DFT results

formula  space group  case  measured  method  result
zinc-blende mercuric sulfide  -  -  HgS (F-43m): optical gap 0.54 eV (film, absorption edge from transmission and reflection)  DFT-HSE06  theoretical energy gap 0.3 eV
NbRu3B  Pm-3m  -  -  mBEEF  electronic density of states near the Fermi level (within about 0.2 eV) 0.281 states/eV per atom
AlGa3P2Sb2  C2  -3% biaxial strain in the (100) plane  -  CAM-B3LYP  theoretical E_g (direct) 4.455 eV
Ca4GeP  P4/mmm  -  -  DFT-HSE06  electronic density of states near the Fermi level (within about 0.4 eV) 0.332 states/eV per atom